{"formula": "Ti₂WCu", "sg": "P4/mmm", "case": "neutral tungsten vacancy defect, 32-atom cell, from the pure elements", "xc": "DFT (PBEsol)", "defect formation energy [eV]": 2.0}
{"formula": "Sc2Hf2PdPt11", "sg": "I4/mmm", "xc": "MACE-MPA-0 (machine-learned potential)", "energy of formation [eV per atom]": -1.1}
{"formula": "Cs₅AgO₂Te", "sg": "P4/mmm", "case": "neutral oxygen vacancy defect, 36-atom cell", "xc": "DFT (r2SCAN)", "mean outward shift of the defect site's first shell of neighbours [Å]": 0.044, "largest shift of a host atom [Å]": 0.255}
{"formula": "Hf₂CoAl₈", "sg": "Cmmm", "case": "lead-on-aluminum substitution (site 1 of 3), 1 in 24", "xc": "SOGGA", "density of states within about 0.4 eV of the Fermi level [states/eV per atom]": 0.392}
{"formula": "Zr₃Pt₂PdZn₃", "sg": "P31m", "case": "aluminum-on-zinc substitution, 1 in 9", "xc": "rev-vdW-DF2", "remark": "doubtful: it includes the strain energy of another functional's geometry", "substitution energy [eV]": -0.7}
{"formula": "InAl₂NP₂", "sg": "I4̄m2", "case": "carbon-on-nitrogen substitution, 1 in 5", "xc": "hybrid DFT (HSE06)", "calculated widest gap near the Fermi level [eV]": 0.961, "calculated gap between filled and empty levels [eV]": 0.961, "net spin moment of the cell [μB]": 1, "largest spin moment on one atom [μB]": 0.360}
{"formula": "Pb₃Se₂Te", "sg": "P2/m", "case": "(110) face, 3.8 Å film", "xc": "HSEsol", "calculated smallest direct gap [eV]": 0.780}
{"formula": "lithium cadmium borate", "sg": "P1̄", "case": "(001) face, 5.5 Å film", "xc": "BEEF-vdW", "remark": "doubtful: it includes the strain energy of another functional's geometry", "surface energy [J/m²]": 0.3}
{"formula": "Sc₂AuGa₃", "sg": "P3m1", "case": "neutral gold vacancy defect, 36-atom cell, from the pure elements", "xc": "DFT (r2SCAN)", "defect formation energy [eV]": 2.5}
{"formula": "γ-molybdenum monocarbide", "xc": "DFT (PBEsol)", "density of states within about 0.4 eV of the Fermi level [states/eV per atom]": 0.230}
{"formula": "ordered TaPbSe₁.₅S₀.₅", "sg": "Cm", "xc": "DFT (r2SCAN)", "energy of formation [eV per atom]": -0.8}
{"formula": "VTe₂H", "sg": "R3m", "case": "free-standing 2D crystal, 2 layers", "xc": "DFT-LDA", "ionization potential [eV]": 5.1}
{"formula": "Mn₂ZrGe₂", "case": "(100) thin film, about 8 Å thick (on the ordered crystal's own axes), with Fe for the outermost Mn", "xc": "hybrid DFT (HSE06)", "net moment [μB per atom]": 1.0}
{"formula": "Ba₂AuSb", "case": "(110) thin film, about 12 Å thick (on the ordered crystal's own axes), with As for the outermost Sb", "xc": "DFT (PBEsol)", "ionization potential [eV]": 3.0}
{"formula": "GeCr₂VS₆", "sg": "R3", "xc": "DFT (r2SCAN)", "density of states within about 0.4 eV of the Fermi level [states/eV per atom]": 0.259, "spin polarisation near the Fermi level [%]": 37.00, "largest spin moment on one atom [μB]": 2.945}
{"formula": "BaMgGa", "sg": "P4/nmm", "case": "Ag substituting for Mg, 1 in 8", "xc": "PET-OMat-S (machine-learned potential)", "substitution energy [eV]": 0.1}
{"formula": "MnO2", "sg": "Fd-3m", "xc": "r2SCAN+rVV10", "remark": "not the ground state", "largest spin moment on one atom [μB]": 2.699, "expt.": "MnO2 (P42/mnm): ordered moment 2.34 μB (for Mn)"}
{"formula": "Nb₃CN₂", "sg": "Cmc2₁", "case": "neutral antisite nitrogen on the carbon sublattice, 24-atom cell", "xc": "DFT (r2SCAN)", "mean outward shift of the defect site's first shell of neighbours [Å]": 0.010, "largest shift of a host atom [Å]": 0.016}
{"formula": "Ru₂RhAl₃", "sg": "P3̄m1", "case": "(101̄0) face, 18.2 Å film", "xc": "DFT (r2SCAN)", "mean distance to the nearest neighbour [Å]": 2.547, "distance between the film's outermost nuclei [Å]": 16.90, "shortest distance between two atoms [Å]": 2.485}
{"formula": "HgIn4P4S", "sg": "R3m", "xc": "DFT (r2SCAN)", "energy of formation [eV per atom]": -0.4}
{"formula": "MnRh₃Ga₂", "sg": "P3̄m1", "case": "neutral antisite manganese on the rhodium sublattice (next to 6 Ga and 2 Mn), 36-atom cell", "xc": "optB88-vdW", "density of states within about 0.4 eV of the Fermi level [states/eV per atom]": 0.422, "spin polarisation near the Fermi level [%]": 9.75, "net spin moment of the cell [μB]": 29.31, "largest spin moment on one atom [μB]": 3.557}
{"formula": "Sr₂TiO₃F₂", "sg": "P4/nmm", "case": "(100) face, 7.5 Å film", "xc": "DFT (PBEsol)", "surface energy [J/m²]": 0.6}
{"formula": "PdTe₅", "sg": "P2/m", "xc": "DFT (PBEsol)", "energy of formation [eV per atom]": -0.2}
{"formula": "Sc₂Ag₂C", "case": "(112̄0) thin film, about 10 Å thick (on the ordered crystal's own axes)", "xc": "DFT (PBEsol)", "lattice constant a [Å]": 5.617, "lattice constant b [Å]": 9.377, "mean distance to the nearest neighbour [Å]": 2.383, "height between the outermost atoms [Å]": 8.161}
{"formula": "ordered Hf₁.₅Ti₀.₅BiP", "sg": "P3m1", "case": "(112̄0) face, 5.6 Å film", "xc": "DFT (r2SCAN)", "work function [eV]": 4.2}
{"formula": "Ag2Al", "sg": "P21/m", "case": "(010) surface, 8.9 Å film", "xc": "r2SCAN+SOC", "work function [eV]": 4.2}
{"formula": "RuAl2", "sg": "Fddd", "case": "(100) surface, 5.9 Å film", "xc": "DFT (r2SCAN)", "work function [eV]": 4.5}
{"formula": "Fe₂Rh₈Zn₂SnPb₃", "sg": "I4/mmm", "xc": "DFT (PBEsol)", "net moment [μB per atom]": 0.5}
{"formula": "Ba₃Sr₅Mg", "sg": "Imm2", "xc": "TPSS", "density of states within about 0.4 eV of the Fermi level [states/eV per atom]": 1.322}
{"formula": "W2RuPt", "sg": "I4/mmm", "xc": "DFT (PBEsol)", "energy of formation [eV per atom]": -0.2}
{"formula": "Nb4ZnSnC2", "sg": "P-6m2", "case": "(11-20) surface, 4.8 Å film", "xc": "DFT (r2SCAN)", "mean distance to the nearest neighbour [Å]": 2.250, "distance between the film's outermost nuclei [Å]": 3.938, "shortest distance between two atoms [Å]": 2.058}
{"formula": "ordered SnS₀.₅Te₀.₅", "sg": "Pmc2₁", "case": "(010) face, 13.8 Å film", "xc": "HISS", "remark": "doubtful: the cells may differ in a second way, such as a distortion that only some of them made, so their differences needn't come from the stated change", "calculated band gap [eV]": 1.0}